Calculated properties

formula  space group  case  method  remark  result  measured
K2ClBr  R-3m  (10-10) surface, 3.8 Å film  LDA  -  ionization energy 5.65 eV  -
ZrSnSe4  C2/m  -  PBE+D3(BJ)  -  density of states within about 0.2 eV of the Fermi level 0.247 states/eV per atom  -
zirconia  Ccce  substitutional N impurity at the O site, biaxial ε_∥ = -3.6% on (110), 25% N  AM05  -  net spin moment of the cell 0.963 μB; largest spin moment on one atom 0.436 μB  -
LiAg2Cd(110)  Fm-3m  4.6 Å slab  r²SCAN  doubtful: it includes the strain energy of another functional's geometry  surface energy 0.74 J/m2  -
cubic BaSnO3  Pm-3m  -  PBEsol  -  theoretical widest gap near the Fermi level 0.695 eV; theoretical gap between filled and empty levels 0.695 eV  band gap = 2.99 eV (cubic perovskite, single crystal, 300 K, optical absorption)
LaMn2Ge2  I4/mmm  (101) surface, 3.8 Å film  PBEsol  -  net moment 1.24 μB/atom  -
BiCuSeO  P4/nmm  (100) surface, 5.9 Å film  PBEsol  -  work function 3.83 eV  -
PdNiSi2  Pmc21  (010) surface, 17.5 Å film  PBEsol  -  mean distance to the nearest neighbour 2.325 Å; distance between the film's outermost nuclei 16.34 Å; shortest distance between two atoms 2.287 Å  -